Within r²SCAN+rVV10, trigonal SnY3Mg2 in P-3m1 is found to have a calculated band gap of 0.00 eV.
tetragonal In3AgHf4 in I4/mmm (+3% biaxial strain parallel to (100), zero out-of-plane strain) was studied in DFT-PBEsol, where its calculated band gap equals 0.00 eV.
Within r²SCANh, trigonal TiSn2S4Se2 in P3m1 is found to have a calculated band gap of 1.09 eV.
Within DD-PBE0, N in P42/mnm (at 4 GPa) is found to have a calculated band gap of 11.78 eV. Measurements on N2 (Pa-3) find an optical gap of 8.5 eV (film, 6 K, VUV absorption).
orthorhombic Pb3PdPt2LaCa2 in Amm2 was studied in PBEsol+DMFT, where its calculated band gap equals 0.00 eV.
Within v2-sregTM, alpha-silicon nitride in P31c is found to have a calculated band gap of 4.90 eV. Measurements on Si3N4 (P31c) find an optical gap of 5.6 eV (powder, diffuse reflectance edge).
Within rSCAN, hcp Co in P63/mmc is found to have a calculated band gap of 0.00 eV. In experiments on Co (P63/mmc), the band gap is 0 eV (a metal, no gap).
Within DFT (r2SCAN), LaRuSi2 in Cmcm is found to have a calculated band gap of 0.00 eV.
Within hybrid DFT (HSE06), La2Ni3ZnSb4 in P-4m2 is found to have a calculated band gap of 0.00 eV.
orthorhombic ordered Hf1.5Ti0.5Pt3 in Amm2 was studied in r²SCAN+rVV10, where its calculated band gap equals 0.00 eV.
Within hybrid DFT (HSE06), cubic Zn12W in Im-3 is found to have a calculated band gap of 0.00 eV.
monoclinic TiPbAs2O8 in C2/m ((010) plane strained biaxially by +4.5%) was studied in DFT (LDA), where its calculated band gap equals 2.45 eV.
Y2CoNi in P4/mmm was studied in LDA (VWN), where its calculated band gap equals 0.00 eV.
Zr2S3Se in Pm was studied in revPBE0, where its calculated band gap equals 2.12 eV.
monoclinic AlSBr in P2_1/m was studied in HSE06+D3, where its calculated band gap equals 4.21 eV.
orthorhombic ZnCs2Si in Cmcm was studied in PBEsol+D3(BJ), where its calculated band gap equals 0.52 eV.
Within hybrid DFT (HSE06), CoNiAl12 in P-1 (+2.4% uniaxial strain along [001]) is found to have a calculated band gap of 0.00 eV.
Within SOGGA11-X, triclinic NiGeO2 in P1 (remark: doubtful) is found to have a calculated band gap of 3.86 eV.
Within SCAN, HgInTeI in P3m1 (-1.6% biaxial strain in the (0001) plane) is found to have a calculated band gap of 1.29 eV.
monoclinic HgK2SiSSe3 in Cm was studied in hybrid DFT (HSE06), where its calculated band gap equals 1.55 eV.
Within hybrid DFT (HSE06), trigonal Sn2In2O5 in P-3m1 is found to have a calculated band gap of 0.63 eV.
Within hybrid DFT (HSE06), tetragonal GaFe4Hf5 in P4/mmm is found to have a calculated band gap of 0.00 eV.
trigonal Re3Se2Te4 in P3m1 was studied in r²SCAN+D3(BJ), where its calculated band gap equals 0.00 eV.
tetragonal antimonyl chloride (SbOCl) in P4/nmm (fixed SbOBr cell) was studied in rev-vdW-DF2, where its calculated band gap equals 1.84 eV.
orthorhombic scandium(III) telluride (Sc2Te3) in Fddd was studied in TPSSh, where its calculated band gap equals 0.55 eV.
Within GW (G₀W₀@r²SCAN), rhombohedral AuCu3S2 in R32 (uniaxial [0001] strain of +4.5%, laterally clamped) (remark: doubtful: the step to a band edge, which was taken from another method's bands, may not hold here) is found to have a calculated band gap of 1.64 eV.
HfNb3O8 in R-3m (+1% biaxial strain in the (0001) plane) was studied in DFT (r2SCAN), where its calculated band gap equals 0.00 eV.
Within HSE06+D3, triclinic tungsten thiotetrabromide (WSBr4) in P-1 (at a pressure of 2 GPa) is found to have a calculated band gap of 2.06 eV.
cubic AlFe4Hf in F-43m (tetrahedral spin order) was studied in DFT-PBEsol, where its calculated band gap equals 0.00 eV.
triclinic ScSeCl7 in P1 (fixed AlSeCl7 cell) was studied in DFT (LDA), where its calculated band gap equals 2.71 eV.
tetragonal IrRbCsCl4Br2 in I-4m2 was studied in DFT (r2SCAN), where its calculated band gap equals 0.00 eV.
Within r²SCAN+rVV10, rhombohedral Sb3AsSe3 in R-3m is found to have a calculated band gap of 0.00 eV.